- LiFeF6 (R-3, rhombohedral): RS-DDH magnetization M 0.38 μ_B/atom
- Sb4S3Te3 (Cm): PET-OMat-S+D3(BJ) (machine-learned potential) atomic volume 27.7 Å3/atom
- wolframite-type NiMoO4, biaxial ε_∥ = -3%, (001) plane: evGW0@r2SCAN calculated band gap E_g 2.85 eV; vs measured: unstrained NiMoO4 (P2/c): band gap 1.7 eV (polycrystal, 295 K, optical reflectance edge)
- Li2SiS2Se (Imm2, orthorhombic): PET-OMAD-S (machine-learned potential) arithmetic mean of the Voigt and Reuss shear moduli 14.30 GPa, Hill Young's modulus E_H 38.02 GPa, Poisson's ratio (Voigt–Reuss–Hill average) 0.330, speed of sound (longitudinal, polycrystalline) 4.700 km s⁻¹, transverse elastic wave velocity in the polycrystal 2.370 km s⁻¹, Debye characteristic temperature from elastic data 290.9 K
- C2H6N10O2 (P-1, triclinic): HSE06+BSE binding energy E_bind of the lowest momentum-direct exciton 1.733 eV, energy of the first bright exciton 3.402 eV, 589 nm refractive index with excitonic contributions included 1.897
- CaCdPH (P6_3mc, hexagonal), biaxial ε_∥ = -2%, (0001) plane: HSE calculated band gap E_g 1.83 eV
- MAX-phase Mo2GaC: GGA-PBEsol ΔH_f -0.19 eV atom⁻¹
- La2AuCdSi2 (P-6m2, hexagonal), at the lattice parameters of La2AuZnSi2: r²SCAN ⟨d_NN⟩ 2.728 Å, ⟨d⟩ from the Cd site to its 3 NNs 2.469 Å
- NaCl3 (R-3m, rhombohedral), -0.5% [1-100] uniaxial strain: HSE (remark: doubtful) hole effective mass m_h* harmonically averaged over directions 2.283 m_0
- Ga2Al5P4Bi3 (R3m, rhombohedral): GGA-PBEsol bulk modulus K 59 GPa
- chalcopyrite LiInSe2: HSE calculated band gap E_g 2.63 eV; vs measured: LiInSe2 (Pna21): band gap 2.83 eV (298 K)
- CH3SiNO (Pnma, orthorhombic): evGW0@r2SCAN calculated band gap E_g 9.20 eV
- YB (Cmcm): SCAN atomic volume 18.3 Å3/atom
- Zn3AsCl3 (Pm): GGA-PBEsol lowest Γ-point phonon frequency excluding acoustic modes (imaginary reported as negative) 48.86 1/cm
- ordered Cd0.5Zn0.5Se (P3m1, trigonal), biaxial ε_∥ = -3.6%, (0001) plane: PBEsol+D3(BJ) strain energy per atom 21.40 meV per atom, average in-plane stress (tensile positive) -3.947 GPa
- CrRu3 (Pmmn): MACE-MPA-0 (machine-learned potential) bulk modulus K 298 GPa
- In3Al2PSb4 (C2, monoclinic), biaxial ε_∥ = -3%, (001) plane: PET-OMAD-S (machine-learned potential) atomic volume 29.1 Å3/atom
- C6H8N2O2 (P2_1/c, monoclinic), biaxial ε_∥ = +2%, (010) plane: HSE06+D3 atomic volume 8.9 Å3/atom; vs measured: unstrained C6H8N2O2 (P21/c): volume 9.31 Å³/atom (293 K, diffraction)
- BaAgNaSe2 (Cmme, orthorhombic): HSE calculated band gap E_g 1.90 eV
- ZrNb2WS8 (P3m1): DFT-LDA (remark: doubtful: it includes the strain energy of another functional's geometry) ΔH_f -1.37 eV atom⁻¹
- C10H10F6IN2P (C2/m, monoclinic): r2SCAN+rVV10+SOC conduction-band effective mass 2.40 m_0
- Sc2RuIr (Fm-3m, cubic): r²SCAN mean density of states in a window of roughly ±0.2 eV centred on E_F 0.424 states/eV per atom, mean carrier speed at the Fermi energy 8.000 10⁵ m/s, arithmetic mean of the Voigt and Reuss shear moduli 79.01 GPa, Hill Young's modulus E_H 204.8 GPa, C11 293.9 GPa, C12 104.3 GPa
- ordered Mg0.5Cd0.5S (Cm, monoclinic): HSE mass per unit volume 3.465 g cm⁻³, ⟨d_NN⟩ 2.479 Å, unit-cell edge length a 13.26 Å, b 8.189 Å, unit-cell edge length c 9.706 Å, β (conventional cell) 133.0 degrees
- MnTe2 (P-3m1, trigonal): rev-vdW-DF2 magnetization M 0.94 μ_B/atom